How well do first-principles methods describe C9H10N4O (P-1)?

Volume: calculated: r2SCAN+rVV10 9.33 Å³/atom | measured: 10.15 Å³/atom (293 K, diffraction)